Computed values

HfGeSi2O8 (space group I-4m2), ε_biax = -1% in the (001) plane / DFT-PBEsol / harmonic mean of the directional hole effective masses 1.905 mₑ / average in-plane stress (σ_xx + σ_yy)/2 (tensile > 0) -3.710 GPa
Si2GeO6 (space group C2), ε_biax = +1.5% in the (001) plane / LAK / calculated E_g 5.26 eV
TiSn2SiO8 (space group P3m1) / PW91 / effective mass of electrons 0.69 mₑ
Pb2AsTaO6 (space group Pmm2) / DFT-HSE06 / calculated min. direct gap 1.448 eV
B4NAs3 (space group Pmm2) / B3LYP / calculated E_g 1.68 eV
Al2AsP (space group P-4m2), ε_[110] = -1.5%, uniaxial / GFN1-xTB (tight binding) / average volume per atom 21.4 Å³/atom
NaLi2CuTiSe4 (space group P-42m), ε_biax = -3% in the (001) plane / DFT-PBE / ΔE vs. the undeformed cell 7.509 meV/atom / average in-plane stress (σ_xx + σ_yy)/2 (tensile > 0) -1.589 GPa
Sn3Si7 (space group R3m) / revTPSS (remark: doubtful: it includes the strain energy of another functional's geometry) / heat of formation 0.16 eV per atom
Tl6Sb5Bi (space group P-4m2), ε_[100] = -3%, uniaxial / DFT-PBE / c 20.82 angstrom / crystallographic density D_x 7.167 g/cm³ / avg. NN distance r_NN 2.940 angstrom / shortest Tl–neighbor distance in the first coordination shell 2.930 angstrom / first-shell Tl bond distance (max.) 3.010 angstrom / strain averaged over the two transverse directions 1.031 %
Mg2SbCl (space group R3m) / DFT-PBEsol / effective mass of electrons 0.29 mₑ
double perovskite Ba2YNbO6, ε_[111] = -0.75%, uniaxial / HSE06@PBE / calculated E_g 4.79 eV [measured: unstrained Ba2YNbO6 (Fm-3m): band gap = 3.8 eV (powder, diffuse reflectance)]
Co2Ni3CuAl6 (space group Cm), -4.5% uniaxial strain along [001] / DFT-PBE / first-shell Cu bond distance (max.) 2.968 angstrom / strain averaged over the two transverse directions 1.383 %
Cu3Ag3Sn2 (space group Pm) / DFT-PBEsol / mean Cu-site bond distance (CN = 12) 2.822 angstrom
CuSbCl4 (space group P2/m) / PBEsol+D3 / effective mass of electrons 0.67 mₑ
SnSiC2 (space group P-4m2) / DFT-PBEsol / heat of formation 0.34 eV per atom
Cd3HgS3Se (space group Pm) / DFT-PBE / average volume per atom 26.7 Å³/atom
FePtPdNi (space group Pmmm) / LAK / total magnetic moment per atom 1.27 μB/atom
PbGe2C (space group P3m1) / DFT (LDA) / N(E) within ~0.2 eV of E_F 0.458 states/eV per atom / average band velocity magnitude at E_F 5.581 10⁵ m/s
YAlO3 (space group R-3c), ε_biax = +2% in the (0001) plane / DFT-PBEsol / calculated min. direct gap 4.726 eV
Mn3Fe3Sn2N2 (space group P-4m2) / DFT-r2SCAN (remark: doubtful: it includes the strain energy of another functional's geometry) / heat of formation -0.06 eV per atom
KNiCrF6 (space group Imma) / PBE+U / average volume per atom 15.4 Å³/atom
ZnCdGa4Se8 (space group C2) / r2SCAN+rVV10 / harmonic mean of the directional hole effective masses 0.374 mₑ
PbCaZr2O6 (space group P4/mmm) / DFT-PBEsol / average volume per atom 14.0 Å³/atom
Ga2O3 (space group Ia-3) / DFT-PBE / crystallographic density D_x 5.967 g/cm³ / avg. NN distance r_NN 1.969 angstrom / length of lattice vector a 9.415 angstrom / mean Ga-site bond distance (CN = 6) 2.029 angstrom [measured: Ga2O3 (Ia-3): a = 9.255 Å (film, X-ray diffraction); Ga2O3 (α, corundum, R-3c): density = 6.4666 g/cm³]
rhombohedral Bi2Se3 (space group R-3m), ε_biax = -2% in the (0001) plane / DFT (LDA) (remark: doubtful: the gap is so narrow that the bands may be crossed or inverted) / calculated E_g 0.14 eV [measured: unstrained Bi2Se3 (tetradymite, R-3m): band gap = 0.27 eV (298 K)]
HfZrC2 (space group R-3m) / rev-vdW-DF2 / N(E) within ~0.2 eV of E_F 0.141 states/eV per atom
TiTa2NbO8 (space group Immm), pressure: 6 GPa / DFT-r2SCAN / average volume per atom 11.3 Å³/atom
NaZnAs (space group P4/nmm) / SevenNet-l3i5 (machine-learned potential) / lowest q = 0 optical phonon frequency ν_opt (minus sign if imaginary) 74.57 cm⁻¹
NaYF4 (space group R-3m), on the lattice of NaScF4 / DFT-PBEsol / static dielectric constant κ 6.7
ScVBr6 (space group P-31m), ε_[1-100] = -1%, uniaxial / rVV10 / N(E) within ~0.2 eV of E_F 0.731 states/eV per atom / spin polarization around the Fermi energy 100 % / largest local magnetic moment (spin contribution) 1.825 μ_B / ΔE vs. the undeformed cell 0.259 meV/atom / uniaxial stress (tension positive) -0.240 GPa
VO2(B) (space group C2/m), ε_biax = -0.8% in the (001) plane / DFT-PBE / calculated E_g 0.00 eV [measured: VO2 (C2/m): band gap = 0.6 eV (give or take 0.1, in a phase that strain holds, at an unstated temperature, by infrared spectroscopy and ellipsometry, on a twinned crystal)]
ZnSiO3 (space group Cm) / DFT-r2SCAN / calculated E_g 1.35 eV